Formula  Symmetry  Case  experiment  Method  Remark  Result
orthorhombic lanthanum aluminate  Imma  neutral vacancy on the O sublattice (site 2 of 2), relative to the pure elements, supercell of 40 atoms  -  MACE-MPA-0 (machine-learned potential)  -  formation enthalpy 6.19 eV
Be4Se3S  P-43m  -  -  PBE  -  maximum phonon frequency at Γ (simulation cell) 612.6 cm^-1; alloy formation enthalpy from the F4̄3m parent compounds BeSe and BeS 11.37 meV/atom
trigonal InGaN₂(112̄0)  P3m1  5.0-Å-thick slab  -  MACE-MPA-0 (machine-learned potential)  -  surface formation energy 1.29 J/m2
monoclinic Hf₂Zr₂AuCu(100)  C2/m  16.9-Å-thick slab  -  PBEsol  -  surface formation energy 2.51 J/m2
Ga2AlP3  I-4m2  (100) surface, 7.7 Å film  -  PBE  -  electron affinity 4.23 eV
orthorhombic Ta₅NbN₆  Pmm2  neutral antisite Nb on the Ta sublattice (site 1 of 3), relative to the pure elements, supercell of 24 atoms  -  PBEsol  -  formation enthalpy -0.04 eV
rhombohedral La₂CoNi(112̄0)  R3m  6.0-Å-thick slab  -  PBEsol  doubtful: it includes the strain energy of another functional's geometry  surface formation energy 1.38 J/m2
orthorhombic Ta₂WMoP₄  Amm2  neutral C at an interstitial site, relative to the pure elements, supercell of 24 atoms  -  r²SCAN  -  formation enthalpy 3.57 eV
aluminum nitride  -  neutral H at an interstitial site, 48-atom simulation cell  -  PBEsol  -  largest atomic shift in the host crystal 0.040 Å
FeNbSe4  Cm  sheet, 1 layer  -  PBE+D3(BJ)  -  cleavage energy 0.51 J/m2
orthorhombic Al₄P₃As  I2₁2₁2₁  -  -  PET-MAD-S 1.6+D3(BJ) (machine-learned potential)  -  B_0 79 GPa
rock-salt CsCl  Fm-3m  S substituting for Cl, 1 in 16  undoped CsCl (Pm-3m): band gap = 8.3 eV  HSE06  -  calculated maximum gap around the Fermi energy 2.786 eV; calculated energy gap between occupied and unoccupied states 1.915 eV; total magnetization of the cell 1 μ_B; largest atomic spin magnetic moment 0.508 μ_B
hexagonal Ti₄CdAlC₂(112̄0)  P6̄m2  4.6-Å-thick slab  -  PBEsol  -  average nearest-neighbour interatomic distance 2.219 Å; height difference between the highest and lowest nuclei in the film 2.933 Å; shortest interatomic distance 1.982 Å
rock-salt TiN  Fm-3m  (001) surface, 10.5 Å film  -  r²SCAN  -  electronic DOS in a window of about ±0.2 eV centered on the Fermi energy 0.417 states/eV per atom
monoclinic In₅AlGa₂Te₈  C2  -  -  r2SCAN0  doubtful: it includes the strain energy of another functional's geometry  alloy formation enthalpy from the C2 parent compounds In₅Ga₃Te₈ and In₅Al₃Te₈ 36.11 meV/atom
Ru3Ga  P63/mmc  (0001) surface, 6.5 Å film  -  PBE  -  average nearest-neighbour interatomic distance 2.626 Å; height difference between the highest and lowest nuclei in the film 4.843 Å; shortest interatomic distance 2.592 Å
tetragonal Ag₄CaCdN₂I₂  I4/mmm  -  -  PBEsol  -  B_0 81 GPa
orthorhombic KScBr₄(010)  Cmmm  5.3-Å-thick slab  -  PBE  -  average nearest-neighbour interatomic distance 2.762 Å; height difference between the highest and lowest nuclei in the film 3.576 Å; shortest interatomic distance 2.645 Å
SrCa3O4  C2/m  -  -  PBEsol  -  shortest interatomic distance 2.356 Å
β-iron monoboride(001)  -  6.0-Å-thick slab  -  CHGNet 0.3.0 (machine-learned potential)  -  surface formation energy 1.72 J/m2
orthorhombic PtNiSi₂  Pmn2₁  -  -  LDA  -  electronic DOS in a window of about ±0.4 eV centered on the Fermi energy 0.274 states/eV per atom
InSbSeTe2  R3m  sheet, 1 layer  -  r2SCAN+D3(BJ)  -  electron affinity 4.90 eV
FeB-type titanium monosilicide  Pnma  -  formation enthalpy = -39.2 kcal/mol (298 K)  r²SCAN  doubtful: it includes the strain energy of another functional's geometry  ΔE_f -0.79 eV atom⁻¹
Cd2SeTe  P3m1  (11-20) surface, 6.7 Å film  -  PBE0@PBE  -  calculated electronic band gap 3.14 eV